Computed values

As measured, LaNbO4 (monoclinic, C2/c) has a density of 5.906 g/cm³ (powder, X-ray density, XRD unit cell). DFT (PBE) predicts that lanthanum niobate [#115] has a mass per unit volume of 6.383 g/cm3, an average nearest-neighbor distance ⟨dNN⟩ of 2.158 Å, a cell length a of 3.638 Å, a unit-cell parameter c of 5.814 Å and a ⟨d⟩ from the La site to its 4 NNs of 2.291 Å.
DFT (PBE) gives Dy2Co2Pt6As [Amm2] a cell length a of 4.260 Å, a b lattice parameter of 17.64 Å and a unit-cell parameter c of 5.193 Å.
DFT (r2SCAN) gives GeSi11 [#115] (+1.2% isotropic strain within the (001) plane) a conduction-band effective mass of 0.27 m_e.
Experiment gives Ge3N4 (P63/m) a = 8.038, c = 3.074 Å (β). Experiment gives Ge3N4 (phase not stated) a density of 5.25 g/cm³ (300 K). DFT (PBEsol) gives phenacite-type germanium nitride (relaxed from P63/m) a mass per unit volume of 5.258 g/cm3, an average nearest-neighbor distance ⟨dNN⟩ of 1.836 Å, a cell length a of 8.051 Å, a unit-cell parameter c of 3.082 Å and a d_min(Ge–any atom) of 1.834 Å.
Experimentally, TlInSe2 (I4/mcm) has a volume of 27.77 Å³/atom (diffraction). PET-OMAD-S (machine-learned potential) predicts that TlSe-type thallium indium diselenide has a mean atomic volume of 27 Å³ per atom.
vdW-DF-cx predicts that NiCoPt2 [#65] (+2% isotropic strain within the (010) plane) has a DOS near EF (about ±0.2 eV) of 1.338 states/eV per atom, a Fermi-surface average of vF of 2.817 10⁵ m/s, a spin polarization P close to the Fermi level of -59.17 % and a highest spin moment of any atom of 1.831 μ_B.
DFT-LDA gives ZrGe2SiO8 [C2/m] (remark: doubtful) a hole effective mass (harmonic mean over directions) of 1.542 m_e.
DFT (PBEsol) predicts that Sc2GaAlS6 [#146] has a mean atomic volume of 19 Å³ per atom.
DFT (r2SCAN) predicts that L12 Au3Ni (external pressure of 2 GPa) has a Fermi-surface average of vF of 5.044 10⁵ m/s.
PET-MAD-S 1.6+D3(BJ) (machine-learned potential) predicts that ZrPtS4 [P2/m] (-3% biaxial strain in the (100) plane) has a mean atomic volume of 20 Å³ per atom.
In the lab, unstrained WSe2 (P63/mmc) shows a highest zone-centre phonon of 310 cm⁻¹ (resonant Raman scattering). PBE+D3(BJ) predicts that 2H-tungsten diselenide (+1.5% isotropic strain within the (0001) plane) (remark: without LO-TO splitting) has a maximum zone-center phonon frequency (no LO-TO splitting) of 301 cm⁻¹.
DFT (PBE) gives SiWN2 [P3m1] a mean atomic volume of 11 Å³ per atom.
Experimentally, unstrained Se (P3121) has a band gap of 1.74 eV. PBEsol+D3(BJ) predicts that trigonal Se [P3221] (-0.8% biaxial strain in the (10-10) plane) (remark: doubtful: the gap is so narrow that the bands may be crossed or inverted) has a calculated energy gap of 0.1 eV.
PET-MAD-S 1.6 (machine-learned potential) predicts that Ga4Br7 [#166] has a mean atomic volume of 32 Å³ per atom.
DFT (PBE) predicts that BaSrHf2O6 [#123] has a conduction-band effective mass of 0.49 m_e.
DFT (r2SCAN) gives W2PtSi3 [#8] a ⟨d⟩ from the Pt site to its 10 NNs of 2.746 Å.
MACE-MPA-0 (machine-learned potential) gives Al4NPAs2 [#8] (-1.5% isotropic strain within the (001) plane) an elastic strain energy of 2.896 meV/atom and a mean in-plane stress (negative in compression) of -1.663 GPa.
DFT (PBEsol) predicts that Pb2YNbO6 [#225] has a ΔHf of -2.3 eV per atom.
PBE+D3 predicts that AlB2P3 [#164] has a DOS near EF (about ±0.4 eV) of 0.238 states/eV per atom.
r²SCAN+rVV10 gives WMoO6 [#4] (remark: doubtful) a conduction-band effective mass of 0.49 m_e.
PW91 gives a sheet of Sn2TeSSe2 (isotropic in-plane strain of -0.75%) (remark: doubtful) a work function of 5.1 eV.
DFT (PBEsol) predicts that HfMoS3 [#11] has a ⟨d⟩ from the Hf site to its 6 NNs of 2.533 Å.
DFT (PBE) gives La2YAl3O9 [#65] (-0.8% isotropic strain within the (001) plane) a mean atomic volume of 11 Å³ per atom.
DFT (PBEsol) gives Li2NbBiO6 [#146] (R3 ordering, 54% unlike pairs) a ΔHf of -1.9 eV per atom.